DFT results

TlSe-type InTlTe2 | PET-MAD-S 1.6 (machine-learned potential) | heat of formation -0.2 eV atom⁻¹
orthorhombic MgMn2O4 (Fddd, #70) | GGA-PBE | heat of formation -2.0 eV atom⁻¹
rhombohedral InAlO3 (R3c, #161) | GGA-PBEsol | heat of formation -2.4 eV atom⁻¹
trigonal In2Ga3AlN6 (P3m1, #156) | SevenNet-l3i5 (machine-learned potential) | heat of formation -0.4 eV atom⁻¹
orthorhombic NiCu3 (Cmmm, #65) | GGA-PBEsol | heat of formation 0.0 eV atom⁻¹
Pb2FeNbO6 (P4/mmm) | GGA-PBEsol (remark: not the ground state; doubtful: it includes the strain energy of another functional's geometry) | heat of formation -1.8 eV atom⁻¹
PbCd2S3 (Cmmm) | PET-OMat-S (machine-learned potential) | heat of formation -0.3 eV atom⁻¹
orthorhombic TaNbN2 (Pmm2, #25) | r²SCAN (remark: doubtful: it includes the strain energy of another functional's geometry) | heat of formation -1.3 eV atom⁻¹
cubic perovskite BaMoO3 | GGA-PBEsol | heat of formation -2.5 eV atom⁻¹; vs expt.: formation enthalpy = -1227 kJ/mol (give or take 0.031, at 298 K, by bomb calorimetry and emf)
monoclinic Y6InAlN8 (C2/m, #12) | GGA-PBEsol | heat of formation -1.4 eV atom⁻¹
WSeS, sheet | MACE-MPA-0 (machine-learned potential) | heat of formation -0.7 eV atom⁻¹
trigonal LaScO3 (P3m1, #156) | GGA-PBE | heat of formation -3.5 eV atom⁻¹
triclinic Hg2MgZn3Se6 (P1, #1), P1 site ordering, fraction of unlike pairs = 43% | GGA-PBE | heat of formation -0.6 eV atom⁻¹
α-quartz SiO2 (P3_121, #152) | DFT-LDA | heat of formation -3.0 eV atom⁻¹; vs expt.: formation enthalpy = -910.6 kJ/mol (298.15 K, CODATA key value)
SiMoO5 (Amm2) | GGA-PBE | heat of formation -1.9 eV atom⁻¹
tetragonal CrFeZnIn (P4mm, #99) | GGA-PBE | heat of formation 0.3 eV atom⁻¹
tetragonal ZnO (P4/nmm, #129) | rev-vdW-DF2 | heat of formation -1.2 eV atom⁻¹; vs expt.: ZnO (wurtzite, P63mc): formation enthalpy = -350.5 kJ/mol (298.15 K)
trigonal In6PAs3Sb2 (P3m1, #156) | GGA-PBE | heat of formation 0.0 eV atom⁻¹
tetragonal TaTe4 (P4/mcc, #124) | GGA-PBE | heat of formation -0.2 eV atom⁻¹
TaAl12 (Im-3) | SevenNet-0 (machine-learned potential) | heat of formation -0.1 eV atom⁻¹
Sr7CaZr8O24 (Pm-3m) | GGA-PBE | heat of formation -3.3 eV atom⁻¹
MgLu2O4 (I4/mmm) | DFT-LDA | heat of formation -3.5 eV atom⁻¹
orthorhombic RuAl2 (Fddd, #70) | GGA-PBEsol (remark: doubtful: it includes the strain energy of another functional's geometry) | heat of formation -0.7 eV atom⁻¹
CuInSn2O6 (Pmm2) | GGA-PBEsol | heat of formation -1.2 eV atom⁻¹
tetragonal Ca2YCP (P4/mmm, #123) | PET-OMAD-S (machine-learned potential) | heat of formation -0.5 eV atom⁻¹
cubic ScCd3C (Pm-3m, #221) | DFT-LDA | heat of formation 0.8 eV atom⁻¹
rhombohedral SrAg4PBi (R3m, #160) | GGA-PBE (remark: doubtful: it includes the strain energy of another functional's geometry) | heat of formation -0.2 eV atom⁻¹
trigonal Zn2SeTe (P3m1, #156) | GGA-PBE | heat of formation -0.5 eV atom⁻¹
monoclinic Co3Cu (C2/m, #12) | GGA-PBE | heat of formation 0.1 eV atom⁻¹
tetragonal CaMgSn2 (P4/mmm, #123) | PET-OMat-S (machine-learned potential) | heat of formation -0.4 eV atom⁻¹
Sr2IrO2S2 (Imm2) | vdW-DF-C09 | heat of formation -1.7 eV atom⁻¹
trigonal HfGeTiO6 (P3m1, #156) | DFT-LDA | heat of formation -2.8 eV atom⁻¹